Within TASK, CsRbMgCrH6 (space group P3m1, trigonal) (magnetic moments reversed on every other (0001) plane) is found to have a net magnetization of 0.0 μ_B/atom.
Cs4Na2SbP (space group P-6m2, hexagonal) was studied in DFT (PBEsol), where its hole conductivity effective mass (directional harmonic mean) equals 2.374 m_e, its polycrystalline shear modulus in the Voigt-Reuss-Hill approximation equals 7.14 GPa, its VRH-averaged elastic modulus E equals 18.05 GPa, its elastic tensor component C11 equals 24.85 GPa and its elastic tensor component C12 equals 11.32 GPa.
C2H6Se2 (space group P2_12_12_1, orthorhombic) was studied in HSE06+D3(BJ), where its theoretical band gap equals 4.5 eV.
K2TeBr4I2 (space group C2/m) was studied in DFT (PBEsol), where its conduction-band effective mass equals 0.51 m_e.
Within PBEsol+D3, Ge3S4Te2 (space group P3m1, trigonal) (+1% biaxial strain parallel to (0001)) is found to have an electronic DOS in a window of about ±0.2 eV centered on the Fermi energy of 0.526 states/eV per atom.
Pb3As2O8 (space group C2/m) was studied in r2SCAN+rVV10, where its cell volume per atom equals 15 Å³/atom. As measured, Pb3As2O8 (P21/c) has a volume of 15.04 Å³/atom (diffraction).
Within DFT (PBEsol), D03 Fe3Ge is found to have an electronic DOS in a window of about ±0.2 eV centered on the Fermi energy of 0.760 states/eV per atom, an average vF of 2.706 10⁵ m/s, a spin polarization around the Fermi energy of -21.24 %, a polycrystalline shear modulus in the Voigt-Reuss-Hill approximation of 82.49 GPa, a VRH-averaged elastic modulus E of 220.2 GPa and an elastic tensor component C11 of 268.4 GPa.
Within DFT (PBEsol), CeNi (space group Pm-3m, cubic) (remark: without LO-TO splitting) is found to have a highest-frequency Γ mode without LO–TO splitting of 119 cm^-1.
Within hybrid DFT (HSE06), MgIn2Se2Te2 (space group C2, monoclinic) (-3.6% biaxial (001) strain at constant perpendicular cell length) is found to have a conduction-band effective mass of 0.18 m_e.
In3Ga3N2As4 (space group P3m1, trigonal) was studied in DFT (PBEsol), where its cell volume per atom equals 21 Å³/atom.
Within DFT (PBEsol), FeMn (space group Pm-3m, cubic) is found to have a ΔHf of 0.1 eV/atom.
Within DFT (PBEsol), In6NPAs4 (space group Pm) is found to have a cell volume per atom of 25 Å³/atom.